Simulation summary

According to PBE+D3(BJ), platinum disulphide (PtS2) (space group P63mc) has a K0 of 57 GPa.

According to SevenNet-l3i5 (machine-learned potential), W2MoGeSi5 (space group Cm) has a K0 of 211 GPa.

Experimentally, Pd3Fe (atomically ordered cubic (Cu3Au type), Pm-3m) has a bulk modulus of 183 GPa (high-pressure powder neutron diffraction). According to MEAM (force field), Pd3Fe (space group Pmmn) has a K0 of 171 GPa.

At the DFT (PBEsol) level, Hf3NbN4 (space group Cmmm) shows a K0 of 292 GPa.

At the PET-OMat-S (machine-learned potential) level, Al5InN4As2 (space group Cm) shows a K0 of 112 GPa.

According to DFT (PBEsol), Al3Sn (space group C2/m) has a K0 of 66 GPa.

At the SevenNet-l3i5 (machine-learned potential) level, Al5Sb4As (space group R3m) shows a K0 of 51 GPa.

According to MACE-MPA-0+D3(BJ) (machine-learned potential), SiSSe (space group P3m1) (constrained to the GeSSe lattice) has a K0 of 30 GPa.

According to DFT (PBE), CsCl-type AlRh (constrained to the MnRh lattice) has a K0 of 169 GPa.

According to r2SCAN meta-GGA, In3GaH12 (space group R-3m) has a K0 of 30 GPa.

According to PET-OMat-S (machine-learned potential), CuNiSn (space group I4/mmm) has a K0 of 119 GPa.

According to DFT (PBEsol), Cd3STe2 (space group P3m1) has a K0 of 46 GPa.

According to PET-OMAD-S (machine-learned potential), HfNb2CN2 (space group P3m1) has a K0 of 265 GPa.

According to MACE-MPA-0 (machine-learned potential), GeSiO4 (space group Cmmm) has a K0 of 246 GPa.

At the SevenNet-l3i5 (machine-learned potential) level, LaTiAsO6 (space group P312) shows a K0 of 136 GPa.

According to EAM (force field), Bh CoPt (space group P-6m2) has a K0 of 242 GPa.